Calculated properties

[revPBE] B2 NiGa (Pm-3m): density of electronic states g(E) within roughly 0.4 eV on either side of the Fermi level = 0.471 states/eV per atom
[LDA] MnP (Pnma, #62), (100) facet, film 10.4 angstroms in thickness (remark: doubtful): E_vac − E_F = 5.15 eV
[GGA-PBEsol] CdCl4Na2 (Pbam, #55): volume = 23.0 A^3/atom
[r2SCAN+D4] C2N4Si (Pn-3m, #224), C-site Al, substituted fraction x = 1/8 (remark: doubtful: it includes the strain energy of another functional's geometry): energy of substitution = 2.36 eV
[LDA] GeSi (C2/c, #15), (001) facet, 11.1-Å-thick slab passivated with hydrogen (remark: doubtful: it includes the strain energy of another functional's geometry): E_surf with the bulk solid and H2 molecules as reference states = 0.133 J/m2
[GGA-PBE] W2Zr (I41/amd, #141), at a (001) biaxial strain of -2.4%: density of electronic states g(E) within roughly 0.4 eV on either side of the Fermi level = 0.488 states/eV per atom
[GGA-PBE] In (Fm-3m, #225), (001) facet, film 12.0 angstroms in thickness: E_vac − E_F = 3.94 eV [experiment: In (I4/mmm): work function 4.12 eV]
[r²SCAN] InNiTh (P31m, #157), In-site Mg, substituted fraction x = 1/9: energy of substitution = 0.82 eV
[GGA-PBEsol] NbCrGe (P-62m): volume = 14.3 A^3/atom
[AM05] F4IK (Fmmm, #69), I-site Te, substituted fraction x = 1/4 (remark: doubtful: it includes the strain energy of another functional's geometry): energy of substitution = -1.06 eV
[PBE0@PBE] AgBr4Sb (P2/m, #10), two-dimensional (2D) nanosheet, 1L nanosheet: EA = 3.98 eV
[r²SCAN] Cd6Hg5MgS6Te6 (P31m, #157): volume = 30.2 A^3/atom
[PBE+D3(BJ)] Mo2Se3Te (Cm, #8): orientationally averaged effective hole mass (harmonic average) = 1.058 m_e
[PBEsol+D3] MgCdZn4O6 (P3m1), neutral Zn vacancy (site 1 of 4), 36-atom cell, from the pure elements (remark: doubtful: it includes the strain energy of another functional's geometry): formation enthalpy = 5.97 eV
[PET-OMAD-S (machine-learned potential)] δ′-NbN (P63/mmc), neutral Nb vacancy, 36-atom cell, N-rich: formation enthalpy = -0.96 eV
[GGA-PBE] Al6C3N2 (R-3m, #166), N-site S, substituted fraction x = 1/6: lattice parameter a = 3.309 Å, unit-cell parameter c = 41.05 Å, avg. dopant–NN distance (4 neighbors) = 2.332 Å, lattice volume change on a per-atom basis = 3.430 %